Simulation summary

We ran GGA-PBE on ordered Ge0.0625Si0.9375 in Amm2, no. 38 and found that its calculated band-gap energy is 0.54 eV. We ran HSE06@PBE on CdZn5S3Se3 in P3m1 (+0.75% shear strain between [1-100] and [11-20]) and found that its calculated band-gap energy is 2.09 eV. We ran PBE+D3(BJ) on NbMoSe3S in P3m1 (+3% biaxial strain in the (0001) plane, other dimensions held) and found that its calculated band-gap energy is 0.00 eV. We ran LDA on MoSeTe in P-6m2, no. 187 and found that its calculated band-gap energy is 0.64 eV. We ran PBE0@PBE on MgHgZnTe3 in P3m1 (-3% biaxial strain in the (0001) plane) and found that its calculated band-gap energy is 1.74 eV. We ran PBE0@PBE on rutile tin(IV) oxide and found that its calculated band-gap energy is 3.70 eV. As measured, it has a band gap of 3.8 eV (rutile, powder, UV-vis-NIR diffuse reflectance). We ran rev-vdW-DF2 on Ge2Mo3C3Sn2 in P3m1 and found that its calculated band-gap energy is 0.00 eV. We ran GGA-PBEsol on Ba2TiSnO6 in Fm-3m, no. 225 (at 3 GPa) and found that its calculated band-gap energy is 3.15 eV. We ran GGA-PBEsol on bismuth tungsten oxide (Bi2WO6) in Aea2, no. 41 (+1.6% uniaxial strain along [001], other dimensions held) and found that its calculated band-gap energy is 2.12 eV. We ran r²SCAN+rVV10 on TaW3Ag in Cm, no. 8 (+2% uniaxial strain along [001]) and found that its calculated band-gap energy is 0.00 eV. When hexagonal YPdAl in P-62m (-3% biaxial strain in the (11-20) plane, other dimensions held) is calculated with GGA-PBEsol, the calculated band-gap energy is 0.00 eV. We ran PBE0@PBE on BaPbZr2O6 in P4/mmm, no. 123 and found that its calculated band-gap energy is 5.47 eV. When CdZnSSe in P3m1, no. 156 is calculated with GW (G0W0@PBE), the calculated band-gap energy is 1.56 eV. When Cd0.5Zn0.5S0.5Se0.5 (wurtzite, P63mc) is measured, the band gap is 2.45 eV (film, 300 K, optical transmission). We ran GGA-PBEsol on PbGa9 in C2, no. 5 (on the lattice of PbSi9) and found that its calculated band-gap energy is 0.00 eV. When ordered SnS1.5Se0.5 in P3m1, no. 156 (at 1.5 GPa) is calculated with GW (G0W0@PBE), the calculated band-gap energy is 1.13 eV. When B2CS in R3m, no. 160 (at 4.5 GPa) is calculated with PW91, the calculated band-gap energy is 0.91 eV.